DFT results

Formula	Symmetry	Theory	Mean atomic volume [A^3/atom]	expt.
InS	I4/mmm	r²SCAN	22.3	InS (Pnnm): volume 23.29 Å³/atom (diffraction)
fergusonite LuNbO₄	C2/c	HSE	11.9	-
NbRh	P2/m	r²SCAN	15.7	NbRh (P4/mmm): volume 15.38 Å³/atom (diffraction)
Mg2NiIrO6	R3	r2SCAN+U	10.2	-
Dy5Zn3	I4/mcm	r²SCAN	25.1	-
Zr₄PdGa	P4/mcc	r²SCAN	20.3	-
Y₃N₂	R3̄m	optB86b-vdW	18.2	-
Bi₂Ge₃O₉	P6₃/m	HSEsol	14.7	volume 14.86 Å³/atom (diffraction)
LiCu₂S₂	P3̄m1	r²SCAN	15.3	-
Nb5Mo	P4/mmm	r2SCAN+rVV10	17.4	-
AgInSeS	I212121	r2SCAN+rVV10	25.8	-
rock-salt CaO	-	r²SCAN	13.8	volume 13.91 Å³/atom (diffraction)
SrInAs	P4/nmm	r²SCAN	30.8	-
NiTeO₃	Pnma	r2SCAN+U	11.7	-
Na2InAlTe4	I-4	HSE06+D3	32.6	-
LaCuOTe	P4/nmm	r²SCAN	20.4	-
Hf₂GaN	P6₃/mmc	r²SCAN	15.4	-
HoPdSn	Pnma	r²SCAN	21.7	volume 21.37 Å³/atom (diffraction)
GdAgSe₂	R3̄m	r²SCAN	24.5	-
InZr₃N₂	P6₃/mmc	GGA-PBEsol	15.2	-
Cu₂AlS₃	Cc	r2SCAN+rVV10	17.9	-
MgTi₄Co₅	R3̄m	r2SCAN+rVV10	13.1	-
Zr₂WSi₂	P4/mbm	r²SCAN	17.0	-
Gd₇Sc₈RhO₁₆	C2/m	r²SCAN	17.1	-